Computed values

crystal; space group; method; result; expt.
Mn2GeWO6; P2_1/c; r²SCAN+U; E(lowest non-FM order) − E(FM) -61.8 meV per magnetic atom; -
LiAgAl2Te4; I-4; r²SCAN+rVV10; heat of formation -0.61 eV/atom; -
magnesium metagermanate; C2/m; DD-RSH-CAM with spin-orbit coupling; calculated bandgap energy 6.78 eV; MgGeO3 (Pbca): optical gap 5.68 eV (polycrystal, 295 K, diffuse reflectance)
Mn2Au3Si; P4/nmm; DFT (r2SCAN); heat of formation -0.19 eV/atom; -
SrNiHf2O6; Pmma; r²SCAN+U; heat of formation -3.23 eV/atom; -
Y2Cu3As4; P4/nmm; r²SCAN+rVV10; "density 6.97 g/cm^3; decomposition energy ΔEd (compound minus competing phases) 9 meV/atom; cohesive energy per atom 4.54 eV/atom; density of states at the Fermi energy 0.18 per eV per atom"; -
Al6Ge; Fm-3m; DFT (r2SCAN); magnetic moment per atom 0.00 μB per atom; -
Zn2FeScO5; P6_3/mmc; r²SCAN+U; "density 4.96 g/cm^3; decomposition energy ΔEd (compound minus competing phases) 29 meV/atom"; -